Within revPBE+D3(BJ), vacancy-ordered double perovskite cesium hexaiodostannate(IV) is found to have a mean atomic volume of 44.7 Å^3/atom. In experiments on Cs2SnI6 (Fm-3m), the volume is 43.67 Å³/atom (293 K, diffraction). A V_Si^× center (site 5 of 5) in GeSi9 (Imm2) (30 atoms per supercell) was studied in AM05, where its calculated energy gap between occupied and unoccupied states equals 0.000 eV. Within DFT (PBE), a (0001) film of MgTiO3 (about 9 Å thick, with Sn for the outermost Ti) is found to have a mean nearest-neighbor separation of 1.909 angstrom, a height difference Δz between the highest and lowest atoms of 7.558 angstrom and a distance from a substituted site to the nearest host atom in the film of 1.901 angstrom. a (1 0 0)-oriented niobium diphosphide surface (C2/m) (3.9 Å thick layer) was studied in DFT (LDA), where its E_vac − EF equals 4.44 eV. Within PET-MAD-S 1.6 (machine-learned potential), a V_As^× center (site 3 of 4) in a sheet of diarsenic trisulfide (sulfur-rich, 20 atoms/cell) is found to have a formation enthalpy of 1.21 eV. The (11-20) surface of ZnHgSSe (R3m) (8.1 Å film) was studied in PBE0@PBE, where its ionization energy equals 6.72 eV. Within DFT (LDA), the (11-20) surface of TlAlSSe (R3m) (5.5 Å film) is found to have a calculated band gap of 1.86 eV. Within r2SCAN+rVV10+SOC, SnGeSi3 (R3m) is found to have a DOS within ~0.4 eV of EF of 0.041 states/eV per atom.